1. CrOF, sheet: DFT-r2SCAN magnetic moment per atom 1.00 μ_B/atom
2. MnPtAgSn (F-43m): DFT-PBEsol magnetic moment per atom 1.00 μ_B/atom
3. BaCaCd₄Sb₄ (No. 10): PET-OMat-S (machine-learned potential) enthalpy of formation -0.48 eV atom⁻¹
4. ordered Mg₀.₇₅Zn₀.₂₅O (No. 65): DFT-PBE D_calc 4.313 g/cc, mean nearest-neighbour distance 2.121 Å
5. aluminum monoxycarbide (Al₂CO) (No. 187): SevenNet-0 (machine-learned potential) enthalpy of formation -1.24 eV atom⁻¹
6. ε-FeSi-type nickel monosilicide, -1.5% uniaxial strain along [110]: SevenNet-0 (machine-learned potential) V/N 11.5 Å³/atom [measured: unstrained NiSi (Pnma): volume 12.10 Å³/atom (diffraction)]
7. CdSnO₂ (No. 99): rev-vdW-DF2 conduction-band effective mass 0.38 m0
8. ZrSeTe, 2D form: vdW-DF-cx WF 4.90 eV